Simulation summary

Within r2SCAN meta-GGA, uranium dioxide in Immm, no. 71 is found to have an atomic volume of 13.7 Å3/atom. Experiment gives UO2 (Fm-3m) a volume of 13.63 Å³/atom (diffraction).